Calculated properties

crystal & space group & case & method & remark & result & experimental value \\
\hline
HfTiGe$_{2}$O$_{8}$ & I$\bar{4}$ & at 8 GPa & DFT-LDA & - & calculated smallest valence-to-conduction band gap at the same k-point 2.746 eV & - \\
Cd2Hg2SeTe3 & P3m1 & - & MVS & - & calculated smallest valence-to-conduction band gap at the same k-point 0.925 eV & - \\
Sc2InN3 & P-3m1 & - & HSE & - & calculated smallest valence-to-conduction band gap at the same k-point 3.349 eV & - \\
Ga$_{2}$Al$_{5}$As$_{2}$Sb$_{5}$ & R3m & +2.4% uniaxial strain along [0001], other dimensions held & r²SCAN & - & calculated smallest valence-to-conduction band gap at the same k-point 0.616 eV & - \\
BeAg2TiO4 & I-42m & - & DD-RSH-CAM & - & calculated smallest valence-to-conduction band gap at the same k-point 4.040 eV & - \\
B1 MgTe & - & - & r²SCANh & - & calculated smallest valence-to-conduction band gap at the same k-point 3.331 eV & MgTe (F-43m): band gap 3.6 eV \\
Rb$_{2}$Cd$_{2}$SnTe$_{4}$ & C2/m & - & PBE0 & - & calculated smallest valence-to-conduction band gap at the same k-point 2.438 eV & - \\
Cs2PbCl6 & P-3m1 & - & r²SCAN & - & calculated smallest valence-to-conduction band gap at the same k-point 1.734 eV & - \\
Cu$_{3}$NbSe$_{2}$Te$_{2}$ & Cmm2 & - & GW (G0W0 from r²SCAN) & - & calculated smallest valence-to-conduction band gap at the same k-point 2.197 eV & - \\
RbSrSbCl6 & P312 & on the lattice of RbCaSbCl6 & r²SCAN0 & - & calculated smallest valence-to-conduction band gap at the same k-point 5.335 eV & - \\
Ba$_{2}$InO$_{3}$Br & P4/nmm & +2% biaxial strain in the (001) plane, other dimensions held & SOGGA11-X & - & calculated smallest valence-to-conduction band gap at the same k-point 5.437 eV & - \\
hexagonal HgO & - & +3% biaxial strain in the (11-20) plane & r²SCAN+D3(BJ) & doubtful & calculated smallest valence-to-conduction band gap at the same k-point 1.864 eV & - \\
NaScO$_{2}$ & R3m & - & B3PW91 & - & calculated smallest valence-to-conduction band gap at the same k-point 6.709 eV & - \\
K$_{2}$CdSiSe$_{4}$ & I$\bar{4}$2m & - & DD-RSH-CAM & - & calculated smallest valence-to-conduction band gap at the same k-point 4.090 eV & - \\
YSbO$_{4}$ & Cmmm & - & HSE & - & calculated smallest valence-to-conduction band gap at the same k-point 3.048 eV; hole effective mass (harmonic mean over directions) 1.930 m₀ & - \\
SrPbHf$_{2}$O$_{6}$ & Imm2 & -1% uniaxial strain along [001] & r²SCAN & - & calculated smallest valence-to-conduction band gap at the same k-point 4.193 eV & - \\
Ga$_{4}$AlP$_{5}$ & Imm2 & on the lattice of Ga4AlAs5 & HSE & - & calculated smallest valence-to-conduction band gap at the same k-point 2.005 eV & - \\
K$_{4}$SiGeP$_{4}$ & I222 & +2% uniaxial strain along [001] & optB86b-vdW & - & calculated smallest valence-to-conduction band gap at the same k-point 1.474 eV & - \\
tetragonal SiS2 & I-42d & -0.8% biaxial strain in the (110) plane & r²SCAN & - & calculated smallest valence-to-conduction band gap at the same k-point 3.662 eV & - \\
wurtzite BeO & P6$_{3}$mc & +2% uniaxial strain along [11-20] & DD-r²SCANH & - & calculated smallest valence-to-conduction band gap at the same k-point 11.31 eV & unstrained BeO (P63mc): band gap 10.5 eV (300 K, average over anisotropy) \\
Ga$_{3}$AlN$_{4}$ & P$\bar{4}$3m & +1.6% biaxial strain in the (001) plane & DFT-LDA & - & calculated smallest valence-to-conduction band gap at the same k-point 2.277 eV & Ga3AlN4 (alloy, P63mc): band gap 3.95 eV (film, 106 nm, 300 K, spectroscopic ellipsometry) \\
SnSi$_{3}$O$_{8}$ & C2/m & on the lattice of GeSi3O8 & HSE & - & calculated smallest valence-to-conduction band gap at the same k-point 6.660 eV & - \\
Al$_{4}$N$_{3}$P & Pm & +3% biaxial strain in the (001) plane, other dimensions held & TASK & - & calculated smallest valence-to-conduction band gap at the same k-point 1.769 eV & - \\
SnB$_{2}$TiO$_{6}$ & R$\bar{3}$ & +1.6% biaxial strain in the (11-20) plane, other dimensions held & r²SCAN & - & calculated smallest valence-to-conduction band gap at the same k-point 2.434 eV & - \\